Formula, Space group, System, expt., Functional, Remark, Result
Hf3N4, C2/m, -, Hf3N4 (I-43d): volume 10.75 Å³/atom (diffraction), r2SCAN-L, -, atomic volume 13.1 Å³ per atom
gallium selenide, P6_3/mmc, with the lattice vectors of GaS, unstrained GaSe (P63/mmc): band gap 2.0 eV, evGW0@r2SCAN, -, calculated bandgap 1.89 eV
Mn3N, P6_322, -, -, HSE06, not the ground state, magnetization M 3.01 μ_B/atom
CrWTiC3, P3m1, -, -, N12, -, DOS near E_F (about ±0.2 eV) 0.624 states/eV per atom; spin polarization P close to the Fermi level 30.88 %; maximum local spin moment 1.422 μ_B
WNi6Zn, P4/mmm, +1% biaxial strain in the (001) plane, -, r2SCAN, -, lattice parameter a 3.610 Å; unit cell dimension c 6.973 Å; theoretical density 10.99 g/cm³; mean nearest-neighbour (NN) spacing 2.505 Å; shortest center-to-vertex distance in the Ni coordination polyhedron 2.500 Å; longest Ni bond length in the first coordination shell 2.553 Å
AuCsF5, C2/m, -, -, PET-MAD-S 1.6 (machine-learned potential), without LO-TO splitting, highest phonon wavenumber at q = 0 (without LO–TO splitting) 588 1/cm
Ti2MoAu, Fm-3m, -, -, HSE06, -, "c44 69.93 GPa; isotropic Poisson ratio (VRH) 0.332; longitudinal acoustic velocity (polycrystalline average) 5.243 km s⁻¹; speed of sound (shear waves, polycrystal) 2.628 km s⁻¹; Debye temperature derived from elastic moduli 349.3 K"
KCsH2S2, Pm, -, -, PET-OMat-S (machine-learned potential), -, bulk modulus K 11 GPa
Be3Ba3AsP2H3, R3, -, -, HSE06, -, calculated smallest direct gap 2.659 eV
Ca2CuO2Br, R-3m, -, -, PBEsol, -, polarization-averaged long-wavelength refractive index 2.043; birefringence Δn (n_e − n_o) -0.082
AgCs2Cl, R3m, -, -, PBEsol, -, frequency of the lowest Γ-point optical mode (negative values denote imaginary frequencies) 41.67 1/cm; average ε_∞ 3.791; polarization-averaged long-wavelength refractive index 1.947
LaNiCuGa, R3m, -, -, r2SCAN, -, e-ph resistivity at 300 K (I ∥ ab) 24.45 micro-ohm cm; c-axis resistivity due to electron-phonon scattering at 300 K 85.91 micro-ohm cm; λ 0.552; electronic mean free path at T = 300 K 4.509 nm
Bi2Ca2Sr, P-3m1, -, -, EV93, -, average ε_∞ 9.115; polarization-averaged long-wavelength refractive index 3.019
wolframite-type MgMoO4, P2/c, -, "MgMoO4 (C2/m): band gap 4.97 eV (single crystal, optical absorption edge)", HSE06, -, calculated smallest direct gap 3.949 eV
V3Ba2O9, P2_1, "uniaxially strained by +2.25% along [001], zero transverse strain", -, r2SCAN, -, maximum local spin moment 0.771 μ_B
AlCuRh2, Fm-3m, -, -, rMS-RPBEl, -, calculated bandgap 0.00 eV